First-principles data

| Formula | Symmetry | Method | Theoretical E<sub>gap</sub> [eV] | experiment |
|---|---|---|---|---|
| Hf<sub>4</sub>Ti<sub>2</sub>Al<sub>3</sub>N<sub>3</sub> | C2/c, No. 15 | r2SCAN | 0.00 | - |
| LaZnNiFeO<sub>6</sub> | Cm, No. 8 | HSE06 | 0.28 | - |
| MnC4H4O4·4H2O | P-1 | HSE06 | 5.34 | - |
| NpBr<sub>6</sub>Cl | C2/m, No. 12 | r2SCAN+rVV10 | 0.89 | - |
| NbOBr<sub>2</sub> | C2, No. 5 | r2SCAN+rVV10 | 1.07 | - |
| La<sub>2</sub>SbO<sub>5</sub>F | P2<sub>1</sub>/c, No. 14 | HSE06 | 5.64 | - |
| stibnite Sb2S3 | Pnma | GW (G0W0@r2SCAN) | 1.92 | band gap 1.7 eV (orthorhombic stibnite, single crystal, optical absorption) |
| BaSnI<sub>4</sub> | C2/m, No. 12 | HSE06 | 2.75 | - |
| Ba<sub>2</sub>ZnBiSb | P2<sub>1</sub>/m, No. 11 | HSE06 | 0.28 | - |
| BaSrSiSe4 | P21/m | r2SCAN+rVV10 | 2.60 | - |
| Ba<sub>2</sub>GdGaS<sub>5</sub> | P-1, No. 2 | HSE06 | 2.98 | - |
| Fe<sub>3</sub>PdAs<sub>8</sub> | P2/m, No. 10 | HSE06 | 0.00 | - |